Calculated properties

When B8PN7 (P3m1) is calculated with HSE06@PBE, the calculated band gap is 4.3 eV.
We ran WC on luzonite-type Ga3InP4 and found that its mean electron effective mass is 0.13 m_e.
We ran PBEsol on TiNiSi (F-43m) (remark: doubtful) and found that its static dielectric constant is 28.
When tetragonal lead(II) titanate (P4mm) (-1% equibiaxial strain in (001)) is calculated with r2SCAN, the volume is 13 Å³/atom. Experiment gives unstrained PbTiO3 (P4mm) a volume of 12.63 Å³/atom (diffraction).